Simulation summary

NbVN2 in #25, -0.5% uniaxial strain along [100] by MACE-MPA-0 (machine-learned potential) → cell volume per atom 9.9 Å3/atom
LiBiO2 in #141 by DFT-PBE → cell volume per atom 13.9 Å3/atom [experiment: LiBiO2 (Ibam): volume 14.51 Å³/atom (diffraction)]
Mg2ScV in Pmmm, no spin by DFT-PBE → cell volume per atom 19.9 Å3/atom
Sr2TiNbO6 in #123 by PET-MAD-S 1.6 (machine-learned potential) → cell volume per atom 12.6 Å3/atom
PdTa2P3F3 in #8 by PBE+D3(BJ) → cell volume per atom 16.0 Å3/atom
Mn4Au3AgO12 in Im-3 by PBE+U → cell volume per atom 11.2 Å3/atom
In3GaAl2Sb6 in #156 by PET-OMat-S (machine-learned potential) → cell volume per atom 33.3 Å3/atom
Ba2ZrTiO6 in P4/mmm, -1.5% uniaxial strain along [110] by DFT-r2SCAN → cell volume per atom 13.8 Å3/atom
α-PbO2-type silica by vdW-DF → cell volume per atom 8.1 Å3/atom [experiment: SiO2 (P3221): volume 12.56 Å³/atom (diffraction)]
ordered Si0.5Ge0.125Sn0.375 in #3 by DFT-r2SCAN → cell volume per atom 25.5 Å3/atom
ScLuO3 in #156, -2% uniaxial strain along [1-100] by PET-OMat-S (machine-learned potential) → cell volume per atom 12.1 Å3/atom
Mg6HgSn in #123 by DFT-PBE → cell volume per atom 22.1 Å3/atom